Q: What does GGA-PBEsol give for Cs₂Ac₂SeS₃ (space group Pm, monoclinic) (-0.8% [100] uniaxial strain)?
A: The volume is 35 Å³/atom.

Task: estimate the DFT-LDA result for TiAg₂ (space group P4/nmm, tetragonal).
Answer: calculated band gap 0.0 eV

Q: What does PET-OMat-S (machine-learned potential) give for Cu3TaSe3Te (space group R3m)?
A: The shear modulus (Hill average) is 20.94 GPa, the Young's modulus (Hill average) is 51.90 GPa, the elastic constant C11 is 59.28 GPa, the elastic constant C12 is 18.08 GPa, the elastic constant C13 is 21.42 GPa and the elastic constant C33 is 58.60 GPa.

Q: What does DFT-LDA give for Ti₃ZnN (space group Pm-3m, cubic)?
A: The volume is 13 Å³/atom.

Q: What does Stillinger-Weber (force field) give for Cd5ZnSe3Te3 (space group P3m1)?
A: The bulk modulus is 49 GPa.

Task: estimate the DFT-LDA result for TaRu3In2 (space group P4/mmm).
Answer: calculated band gap 0.0 eV

Task: estimate the GGA-PBEsol result for ZrRuPdGa (space group F-43m) (remark: without LO-TO splitting).
Answer: highest zone-center phonon frequency 201 cm-1

Task: estimate the vdW-DF result for VRh (space group Cmmm, orthorhombic) (biaxially strained by +4.5% in the (100) plane) (remark: without LO-TO splitting).
Answer: highest zone-center phonon frequency 287 cm-1

Task: estimate the HSE result for Ca2SSe (space group P4/mmm) (-1.5% biaxial strain in the (001) plane).
Answer: calculated smallest direct gap 3.152 eV

Task: estimate the GGA-PBEsol result for SrTaIr (space group P4/nmm).
Answer: resistivity times mean free path, ρλ (in the basal plane) 10.96 10⁻¹⁶ Ω m², resistivity times mean free path, ρλ (along c) 107.2 10⁻¹⁶ Ω m², Poisson's ratio (Hill average) 0.282, longitudinal speed of sound in a polycrystal 3.249 km/s, transverse speed of sound in a polycrystal 1.791 km/s and elastic Debye temperature 203.4 K

Task: estimate the optPBE-vdW result for LaOsSi3 (space group I4mm).
Answer: density of states within about 0.2 eV of the Fermi level 0.389 states/eV per atom

Task: estimate the HSE result for VTlF₃ (space group Pm-3m, cubic).
Answer: volume 15 Å³/atom

Q: What does GGA-PBEsol give for ScZr₄TiSi₄ (space group P4/m, tetragonal)?
A: The volume is 18 Å³/atom.

Task: estimate the HSEsol result for BaTiF₆ (space group Fm-3m, cubic) (remark: doubtful).
Answer: mean electron effective mass 4.25 m_e

Q: What does TASK give for LiMgPdSn-type VFeCoSi (at the lattice parameters of VFeCoGa) (remark: doubtful)?
A: The net magnetic moment is 0.5 μB/atom.
Experiment gives VFeCoSi (alloy, Fm-3m) a saturation moment per atom of 0.525 μB (film, 10 K, saturation magnetisation).

Q: What does GFN1-xTB (tight binding) give for zinc-blende GaP (space group F-43m)?
A: The volume is 23 Å³/atom.
When GaP (F-43m) is measured, the volume is 20.24 Å³/atom (diffraction).

Q: What does r²SCAN give for defect chalcopyrite CdIn₂Te₄ (P = 3 GPa)?
A: The change in volume is -8.823 %.

Task: estimate the GGA-PBEsol result for Nb2W2C3 (space group R3m).
Answer: density of states within about 0.2 eV of the Fermi level 0.429 states/eV per atom

Task: estimate the revTPSS result for W₃MoC₄ (space group P-6m2, hexagonal).
Answer: formation energy -0.3 eV/atom

Task: estimate the r²SCAN result for Ca₂CoO₃ (space group P-3m1, trigonal) (at the lattice parameters of Ca₂MnO₃).
Answer: mean distance to the nearest neighbour 2.309 Å and mean distance from the Co site to its 6 nearest neighbours 2.233 Å

Task: estimate the HSE result for GaInAl₂O₆ (space group P-3m1, trigonal) (at the lattice parameters of ScInAl₂O₆).
Answer: calculated smallest direct gap 4.228 eV

Q: What does r²SCAN give for Pb2HfTiSe6 (space group P-1)?
A: The highest zone-centre vibration of the computed cell is 274.0 cm⁻¹.

Task: estimate the GGA-PBEsol result for Sc₃Pd₂Au (space group P4/mmm, tetragonal) (at the lattice parameters of Sc₃Pd₂Ni).
Answer: phonon-limited resistivity at 300 K 19 μΩ cm

Q: What does GGA-PBEsol give for FePb₂ (space group Fmmm, orthorhombic)?
A: The density of states within about 0.4 eV of the Fermi level is 0.790 states/eV per atom, the shear modulus (Hill average) is 39.42 GPa, the Young's modulus (Hill average) is 99.22 GPa, the highest zone-centre vibration of the computed cell is 171.9 cm⁻¹, the largest spin moment on one atom is 2.367 μB and the Poisson's ratio (Hill average) is 0.258.

Task: estimate the GGA-PBEsol result for HfGe₂ (space group Cmcm, orthorhombic).
Answer: density of states within about 0.2 eV of the Fermi level 0.266 states/eV per atom

Task: estimate the r²SCAN result for Zn₅S₄Se (space group Imm2, orthorhombic).
Answer: hole mass (harmonic mean over directions) 0.422 m_e

Task: estimate the DD-PBE0 result for GaSBr (space group C2/m).
Answer: calculated band gap 4.3 eV

Task: estimate the GFN1-xTB (tight binding) result for SnSi₅ (space group I-4m2, tetragonal) (+3.6% [110] uniaxial strain).
Answer: volume 24 Å³/atom

Q: What does HSE give for B2Si3GeP2 (space group C2)?
A: The formation energy is -0.2 eV/atom.

Task: estimate the GFN1-xTB (tight binding) result for SnGeSi6 (space group Pm) (+0.75% shear strain between [100] and [001]).
Answer: lowest optical phonon at the zone centre (negative if imaginary) 39.88 cm⁻¹

Q: What does HSE give for Rb2AuBr (space group R-3m)?
A: The calculated smallest direct gap is 3.579 eV.

Task: estimate the r²SCAN result for ScInN₂ (space group P-4m2, tetragonal) (-1.5% [001] uniaxial strain).
Answer: lattice constant a 3.536 Å, lattice constant c 4.807 Å, density 5.188 g/cm³, mean distance to the nearest neighbour 2.121 Å, shortest distance from N to its first shell of neighbours 2.104 Å and longest distance from N to its first shell of neighbours 2.172 Å